Q: What does GGA-PBEsol give for Nb2MoAl2 (P-1)?
A: The cell volume per atom is 16.1 Å³ per atom.

Q: What does HSEsol give for BaZrO3 (#167)?
A: The computed direct gap Eg,dir is 4.660 eV.
As measured, BaZrO3 (cubic perovskite, Pm-3m) has a smallest direct gap of 4.89 eV (UV-visible transmittance).